Calculated properties

Formula & Symmetry & Case & Functional & Remark & Volume [Å³/atom] & expt. \\
\hline
NbMoSe$_{2}$S$_{2}$ & P3m1, No. 156 & P3m1 ordered phase, 10% dissimilar pairs & DFT (LDA) & - & 19 & - \\
PbHfO$_{2}$S & P4/mmm, No. 123 & - & DFT-PBEsol & - & 17 & - \\
MoSeTe & P-6m2, No. 187 & +3.6% (0001) biaxial strain & rev-vdW-DF2 & - & 24 & - \\
MgPbO$_{2}$ & P4/nmm, No. 129 & uniaxially strained by -1.6% along [001] & DFT-PBEsol & - & 18 & - \\
SrPbAsI & Pmm2, No. 25 & - & PBEsol+D3(BJ) & - & 43 & - \\
K$_{2}$TeOF$_{4}$ & Cmcm, No. 63 & external pressure of 20 GPa & DFT-r2SCAN & - & 13 & K2TeOF4 (Cmcm) at ambient pressure: volume 17.95 Å³/atom (diffraction) \\
LiScS$_{2}$ & R-3m, No. 166 & -3% (0001) biaxial strain & DFT-PBEsol & - & 17 & - \\
AlB$_{2}$N$_{3}$ & Cmc2$_{1}$, No. 36 & external pressure of 16 GPa & optB88-vdW & - & 7 & - \\
Ru$_{5}$Pt$_{3}$ & Pmm2, No. 25 & uniaxially strained by -1% along [100] & PET-OMAD-S (machine-learned potential) & - & 14 & - \\
Li4NbCu3O8 & C2/m & +3% biaxial strain in the (001) plane & DFT-PBEsol & - & 10 & - \\
InGaO$_{3}$ & Cm, No. 8 & uniaxially strained by +2% along [001] & DFT-PBEsol & - & 12 & unstrained InGaO3 (P63/mmc): volume 11.42 Å³/atom (diffraction) \\
ordered W$_{0.5}$Mo$_{0.5}$Al$_{5}$ & P312, No. 149 & external pressure of 12 GPa & PET-OMat-S (machine-learned potential) & - & 14 & - \\
Sn$_{2}$GeTe$_{3}$ & P-3m1, No. 164 & +2% (11-20) biaxial strain & PET-MAD-S 1.6 (machine-learned potential) & - & 31 & - \\
AgBiO$_{2}$ & R-3m, No. 166 & - & r2SCAN+D4 & - & 18 & - \\
OsSeTe & Pmn21 & - & DFT-PBE & - & 21 & - \\
Be3MgS2Te2 & R3m & - & DFT-PBE & - & 21 & - \\
W$_{2}$MoSi$_{6}$ & C222, No. 21 & -0.5% (001) biaxial strain & DFT-PBE & - & 14 & - \\
WNbS$_{2}$Se$_{2}$ & P3m1, No. 156 & +1.6% (0001) biaxial strain & GFN1-xTB (tight binding) & - & 18 & - \\
cubic ZnS & - & +1.5% (001) biaxial strain & PET-OMat-S (machine-learned potential) & - & 20 & unstrained ZnS (F-43m): volume 19.09 Å³/atom (diffraction) \\
wurtzite LiF & - & +2% (0001) biaxial strain & DFT-PBEsol & - & 10 & unstrained LiF (Fm-3m): volume 8.17 Å³/atom (diffraction) \\
NiSi$_{2}$ & Fm-3m, No. 225 & - & DFT-PBE & - & 14 & volume 13.17 Å³/atom (diffraction) \\
ordered Cd$_{0.5}$Zn$_{0.5}$Te & P3m1, No. 156 & - & PBE+U & - & 33 & - \\
CuH & P63mc & - & MACE-MPA-0 (machine-learned potential) & - & 8 & volume 8.36 Å³/atom (diffraction) \\
Rb4AgFeF8 & C2/m & - & SevenNet-l3i5 (machine-learned potential) & not the ground state & 20 & - \\
Ta$_{5}$NbN$_{3}$ & Cm, No. 8 & +1% (001) biaxial strain & DFT-r2SCAN & - & 13 & - \\
BaGa2H2 & P-3m1 & -1.5% uniaxial strain along [0001] & vdW-DF-cx & - & 17 & unstrained BaGa2H2 (P-3m1): volume 17.40 Å³/atom (diffraction) \\
NaLiSb$_{2}$F$_{12}$ & R-3m, No. 166 & +1.6% (10-10) biaxial strain & RPBE & - & 19 & - \\
FeCoAs$_{2}$O$_{8}$ & C2, No. 5 & - & PBE+U & - & 10 & - \\
Mg$_{2}$Ti$_{3}$O$_{8}$ & P6$_{3}$mc, No. 186 & uniaxially strained by -0.75% along [0001] & SevenNet-l3i5 (machine-learned potential) & - & 11 & - \\
Na3Au3Sb2 & R-3m & - & MACE-MPA-0 (machine-learned potential) & - & 26 & - \\
dhcp Al & - & external pressure of 6 GPa & MEAM (force field) & - & 16 & Al (Fm-3m) at ambient pressure: volume 16.41 Å³/atom (diffraction) \\
1T-SnSe$_{2}$ & P-3m1, No. 164 & uniaxially strained by +1.5% along [1-100] & revPBE+D3(BJ) & - & 25 & unstrained SnSe2 (P-3m1): volume 25.64 Å³/atom (diffraction) \\